How well do first-principles methods describe CsU2(PO4)3 (P21/c)?

Volume: calculated: r2SCAN+U 16.98 Å³/atom | measured: 16.63 Å³/atom (100 K, diffraction)